BiSeI (P3m1) / PBEsol, on the structure from HSE06+D3, of the electrons alone / refractive index in PBEsol: 3.440 / birefringence in PBEsol: 0.664
lithium oxalate (P$\bar{1}$, No. 2) / r²SCAN / formation energy: -1.71 eV per atom; vs experimental value: Li2C2O4 (P21/c): formation enthalpy -1375 kJ/mol (powder, 298.15 K, solution calorimetry)